Calculated properties

When intermetallic NbCoSn in F-43m ((001)-plane biaxial strain: -1.5%) is calculated with DFT (PBEsol), the min. optical phonon freq. at Γ (imag. as negative) is 205.3 1/cm.
We ran PET-OMat-S (machine-learned potential) on intermetallic Au<sub>2</sub>Ni<sub>3</sub>Sn<sub>2</sub> in Cm and found that its min. optical phonon freq. at Γ (imag. as negative) is 67.95 1/cm.
We ran DFT (PBE) on wurtzite AlN in P6<sub>3</sub>mc (under biaxial strain of +1.5% in the (0001) plane, other dimensions fixed) and found that its min. optical phonon freq. at Γ (imag. as negative) is 240.4 1/cm and its relative permittivity ε<sub>r</sub> (electronic contribution, averaged over directions) is 4.605. As measured, unstrained AlN (P63mc) has an electronic permittivity of 4.6.
When the calcium titanium lead oxide Ca<sub>2</sub>TiPbO<sub>6</sub> in Fm-3m is calculated with SevenNet-0 (machine-learned potential), the min. optical phonon freq. at Γ (imag. as negative) is -227.2 1/cm.
We ran DFT (PBE) on cubic SrTiO3 in Pm-3m (-1% biaxial strain in the (001) plane) and found that its min. optical phonon freq. at Γ (imag. as negative) is -160.2 1/cm and its relative permittivity ε<sub>r</sub> (electronic contribution, averaged over directions) is 6.306. In experiments on unstrained SrTiO3 (perovskite, Pm-3m), the electronic permittivity is 5.2.
We ran PET-OMat-S (machine-learned potential) on CdSnSTe in R3m and found that its min. optical phonon freq. at Γ (imag. as negative) is 58.18 1/cm.
When ordered Ge<sub>0.25</sub>Si<sub>0.75</sub> in R3m ((0001)-plane biaxial strain: +3%) is calculated with DFT (PBE), the min. optical phonon freq. at Γ (imag. as negative) is 94.18 1/cm.
We ran r2SCAN meta-GGA on δ-TiCu in P4/mmm and found that its min. optical phonon freq. at Γ (imag. as negative) is 201.5 1/cm.
When CaPd2P2 in I4/mmm is calculated with r2SCAN meta-GGA, the min. optical phonon freq. at Γ (imag. as negative) is 71.23 1/cm.
When SnCO<sub>4</sub> in I-4 is calculated with DFT (PBE), the min. optical phonon freq. at Γ (imag. as negative) is 148.3 1/cm, the relative permittivity ε<sub>r</sub> (electronic contribution, averaged over directions) is 3.448, the directionally averaged long-wavelength refractive index is 1.857 and the n<sub>e</sub> − n<sub>o</sub> is 0.012.
We ran DFT (PBE) on willemite-II Si<sub>3</sub>N<sub>4</sub> ((111)-plane biaxial strain: -1%) and found that its min. optical phonon freq. at Γ (imag. as negative) is 275.0 1/cm, its relative permittivity ε<sub>r</sub> (electronic contribution, averaged over directions) is 4.665, its directionally averaged long-wavelength refractive index is 2.160 and its n<sub>e</sub> − n<sub>o</sub> is 0.014. Experiment gives unstrained Si3N4 (P63/m) an electronic permittivity of 4. Experiment gives unstrained Si3N4 (amorphous, noncrystalline) a refractive index of 2.066 (at 413.3 nm).
When SrMnIn2 in P4/nmm is calculated with PET-OMat-S (machine-learned potential) (remark: doubtful: it relaxed to a cell whose proportions differ from the given one's by over 8%), the min. optical phonon freq. at Γ (imag. as negative) is 24.44 1/cm.
We ran DFT (PBE) on intermetallic Pd<sub>2</sub>AgBi in Fm-3m and found that its min. optical phonon freq. at Γ (imag. as negative) is 100.4 1/cm.
We ran r2SCAN meta-GGA on YLu3Ni4Sb4 in P-43m (remark: doubtful) and found that its min. optical phonon freq. at Γ (imag. as negative) is 84.82 1/cm.
When intermetallic CuNi<sub>3</sub> in Pm-3m (at a pressure of 2 GPa) is calculated with EAM (force field), the min. optical phonon freq. at Γ (imag. as negative) is 207.2 1/cm.
We ran PET-OMat-S (machine-learned potential) on the vanadium tin sulfide VSn<sub>3</sub>S<sub>8</sub> in R-3m and found that its min. optical phonon freq. at Γ (imag. as negative) is 45.00 1/cm.
When zinc-blende CdSe in F-43m (-1.5% biaxial strain in the (111) plane) is calculated with PBE+D4, the min. optical phonon freq. at Γ (imag. as negative) is 173.3 1/cm.
We ran DFT (PBE) on t-HfO<sub>2</sub> (remark: doubtful) and found that its min. optical phonon freq. at Γ (imag. as negative) is 22.97 1/cm.
We ran SevenNet-l3i5 (machine-learned potential) on GaAlSb2 in R3m and found that its min. optical phonon freq. at Γ (imag. as negative) is 43.65 1/cm.
When HfSn<sub>2</sub>SiO<sub>8</sub> in Cmmm is calculated with DFT (PBEsol), the min. optical phonon freq. at Γ (imag. as negative) is 72.72 1/cm, the relative permittivity ε<sub>r</sub> (electronic contribution, averaged over directions) is 4.400 and the directionally averaged long-wavelength refractive index is 2.098.
When BaNaSi4 in P2/m is calculated with PET-OMAD-S (machine-learned potential), the min. optical phonon freq. at Γ (imag. as negative) is 92.18 1/cm.
We ran PET-OMAD-S (machine-learned potential) on HfPdSiP in P4/nmm and found that its min. optical phonon freq. at Γ (imag. as negative) is -58.62 1/cm.
We ran PET-OMat-S (machine-learned potential) on IrNi<sub>3</sub>GeSi<sub>3</sub> in Pm and found that its min. optical phonon freq. at Γ (imag. as negative) is 108.0 1/cm.
We ran MACE-MPA-0 (machine-learned potential) on the hafnium vanadium oxide HfV<sub>3</sub>O<sub>8</sub> in Immm and found that its min. optical phonon freq. at Γ (imag. as negative) is -114.2 1/cm.